Simulation summary

Q: What does r2SCAN + spin-orbit coupling give for the sodium thallium molybdenum bromide NaTlMoBr₆ (P3̄1c)?
A: The orbital magnetic moment of thallium with spins along c is 0.003 Bohr magnetons, the orbital magnetic moment of molybdenum with spins along c is -0.036 Bohr magnetons, the μ_orb of Tl (spins ∥ [110]) is 0.001 Bohr magnetons, the μ_orb of Mo (spins ∥ [110]) is -0.033 Bohr magnetons and the μ_orb of Br (spins ∥ [110]) is 0.004 Bohr magnetons.

Task: estimate the r2SCAN meta-GGA result for the Mössbauer hyperfine parameters of 193Ir in Ba₄IrAg intermetallic (C2/c).
Answer: quadrupole splitting ΔE_Q of Ir -3.43 mm/s, electric field gradient V_zz at Ir -20.6 ×10²¹ V/m² and quadrupole asymmetry parameter for iridium 0.69

Q: What does r2SCAN+U give for MnP₂O₆ (C2/c) (temp. 300 K)?
A: The lattice thermal conductivity along [010] is 1.3 W/(m K) and the κ_L along c is 1.2 W/(m K).

Q: What does r2SCAN+rVV10 give for the rubidium aluminum sulfide Rb₆AlS₄ (P6₃mc)?
A: The V/N is 33 Å³/atom.

Q: What does r2SCAN meta-GGA give for the cesium gold fluoride Cs₂AuF₄ (P4/mmm)?
A: The electric field gradient V_zz at Au is 23.2 ×10²¹ V/m² and the quadrupole asymmetry parameter for gold is 0.00.

Task: estimate the r2SCAN + spin-orbit coupling result for electrons in Ca4(CN2)N2 (Pnma).
Answer: thermopower S with 1e+21 carriers/cm³ at 600 K -37 μV/K

Q: What does r2SCAN meta-GGA give for RhAuAl₂ intermetallic (Amm2)?
A: The electric field gradient V_zz at Au is 12.8 ×10²¹ V/m², the quadrupole asymmetry parameter for gold is 0.78, the abs(C_Q) for Au is 169 MHz and the max. NQR freq. (Au) is 92.9 MHz.

Task: estimate the r2SCAN + spin-orbit coupling result for Ti₃MnNi₂Ga₃ intermetallic (P6̄2m).
Answer: orbital magnetic moment of nickel with spins along the a axis 0.006 Bohr magnetons

Task: estimate the r2SCAN + spin-orbit coupling result for NbFeCoZn intermetallic (F4̄3m).
Answer: orbital magnetic moment of iron with spins along the a axis 0.044 Bohr magnetons

Task: estimate the r2SCAN meta-GGA result for the calcium platinum gold oxide CaPt₂AuO₆ (Cmmm).
Answer: electric field gradient V_zz at Au 31.1 ×10²¹ V/m² and quadrupole asymmetry parameter for gold 0.10

Task: estimate the HSE06 hybrid DFT result for tin incorporated on the bismuth sublattice in Bi₂Se₂S (R3m) (Wyckoff position 3a (0, 0, 0.2)).
Answer: (-1/+1) defect level above the top of the valence band 0.76 eV and (-1/+1) defect level below the bottom of the conduction band 0.35 eV

Q: What does r2SCAN+rVV10 give for the Mössbauer hyperfine parameters of 197Au in gold indium antimonide AuInSb (P3m1)?
A: The quadrupole splitting ΔE_Q of Au is 0.11 mm/s, the electric field gradient V_zz at Au is 1.06 ×10²¹ V/m² and the quadrupole asymmetry parameter for gold is 0.00.

Task: estimate the r2SCAN + spin-orbit coupling result for the cesium barium chromium hydride CsBa₂Cr₂H₁₁ (I4/mmm).
Answer: MAE density -0.014 MJ/m³ and E_MCA -0.011 meV per magnetic atom

Task: estimate the r2SCAN + spin-orbit coupling result for the iron carbide Fe₃C (R3̄c).
Answer: orbital magnetic moment of iron with spins along c 0.054 Bohr magnetons, orbital magnetic moment of carbon with spins along c -0.002 Bohr magnetons, orbital magnetic moment of iron with spins along the a axis 0.052 Bohr magnetons and orbital magnetic moment of carbon with spins along the a axis -0.003 Bohr magnetons

Task: estimate the r2SCAN meta-GGA result for Na₃Y(CO₃)₃ (Ama2) (temp. 300 K).
Answer: single-grain lattice thermal conductivity κ_l (a axis, 100 nm grain) 1.3 W/(m K), intragrain lattice thermal conductivity along b for a grain size of 100 nm 1.2 W/(m K) and c-axis κ_ph within one 100 nm crystallite 1.1 W/(m K)

Q: What does r2SCAN+rVV10 with HSE06 band edges give for monolayer BiOI on Mg(10-10) (remark: this method failed a lab check: a barrier's change between two contacts, against spectra)?
A: The Schottky barrier height for electrons is -0.81 eV.

Q: What does r2SCAN+rVV10 with HSE06 band edges give for P-3m1 PtTe2(0001) on F-43m BP(111)B (remark: this method failed a lab check: a barrier's change between two metals on one substrate)?
A: The Schottky barrier height for electrons is 1.24 eV and the Schottky barrier height for holes is 0.70 eV.

Q: What does r2SCAN meta-GGA give for the Mössbauer hyperfine parameters of 197Au in type-I clathrate Ba₄Au₃Ge₂₀?
A: The quadrupole splitting ΔE_Q of Au is -0.41 mm/s, the electric field gradient V_zz at Au is -3.83 ×10²¹ V/m² and the quadrupole asymmetry parameter for gold is 0.00.

Measurements on SrCuSF (P4/nmm) find a band gap of 3.1 eV.
Task: estimate the GW (G0W0 from r2SCAN) result for SrCuSF (P4/nmm).
Answer: theoretical bandgap 3.2 eV

Task: estimate the r2SCAN meta-GGA result for B33 TiNi.
Answer: energy of the lowest plasmon mode 13.11 eV and width of the hyperbolic frequency range 0.00 eV

Q: What does r2SCAN meta-GGA give for the 193Ir Mössbauer spectrum of Ca3IrN3 (Cmcm)?
A: The quadrupole splitting ΔE_Q of Ir is 3.67 mm/s, the electric field gradient V_zz at Ir is 23.8 ×10²¹ V/m² and the quadrupole asymmetry parameter for iridium is 0.09.

Task: estimate the r2SCAN meta-GGA result for Hf₂VPt intermetallic (P4/mmm).
Answer: electric field gradient V_zz at Pt -31.2 ×10²¹ V/m² and quadrupole asymmetry parameter for platinum 0.00

Task: estimate the r2SCAN meta-GGA result for the potassium iridium fluoride KIrF₅ (C2/c).
Answer: absolute local spin moment on Ir including SOC 0.37 Bohr magnetons

Task: estimate the r2SCAN meta-GGA result for the bismuth iridium selenide BiIrSe (P2₁3).
Answer: abs(C_Q) for Ir 91.5 MHz and max. NQR freq. (Ir) 45.8 MHz

Task: estimate the r2SCAN with HSE06 band edges result for an indium self-interstitial in barium indium oxide BaIn₂O₄ (P2₁/c) (remark: further charges may be stable).
Answer: (+1/+3) defect level above the top of the valence band 2.05 eV and (+1/+3) defect level below the bottom of the conduction band 0.65 eV

Q: What does r2SCAN with HSE06 band edges give for niobium incorporated on the titanium sublattice in hafnium titanium oxide Hf₃TiO₈ (P1̄) (remark: further charges may be stable)?
A: The (0/+1) defect level below the bottom of the conduction band is 0.72 eV.

Q: What does r2SCAN with HSE06 band edges give for chlorine incorporated on the oxygen sublattice in brookite (TiO₂) (Wyckoff position 8c at (0.18, 0.51, 0.35), growth conditions giving the defect its lowest formation energy) (remark: further charges may be stable)?
A: The formation energy with the Fermi level at midgap is 0.22 eV.

Q: What does r2SCAN meta-GGA give for Cu3SnO4 (I-42m)?
A: The spin-wave stiffness coefficient is 504 meV Å² and the exchange constant A is 2.1 pJ/m.

Q: What does r2SCAN meta-GGA give for the iridium vanadium silicide Ir₂VSi (P4/mmm)?
A: The electric field gradient V_zz at Si is -1.26 ×10²¹ V/m² and the quadrupole asymmetry parameter for silicon is 0.13.

Task: estimate the r2SCAN + spin-orbit coupling result for valence-band holes in yttrium carbide Y₄C₇ (P2₁/c) (remark: The undoped crystal's own electrons and holes change the coefficient by 10 μV/K or more up to 10¹⁹ per cm³ at 300 K, up to 10²⁰ at 600 K and up to 10²⁰ at 900 K, and the second set's often at heavier doping and lower temperature too. Those values, of which some even have their sign reversed, hang on the gap, and on giving electrons and holes the same relaxation time. r2SCAN usually makes a gap too narrow. HSE06 gives these bands a gap of 0.33 eV).
Answer: max. power factor/τ (T = 300 K) 7.1 ×10¹⁰ W/(m K² s), max. power factor/τ (T = 600 K) 20 ×10¹⁰ W/(m K² s) and max. power factor/τ (T = 900 K) 32 ×10¹⁰ W/(m K² s)

Q: What does r2SCAN+rVV10 with HSE06 band edges give for a Ca₄As₂O(001)/PbSe(100) stack (remark: this method missed its lab check)?
A: The barrier height for electrons going from PbSe to Ca₄As₂O is 1.39 eV.

Task: estimate the r2SCAN+rVV10 result for BaTe(100)/rhombohedral LaAlO₃(011̄2).
Answer: work of separation per unit area 0.64 J/m² and interface dipole 1.32 eV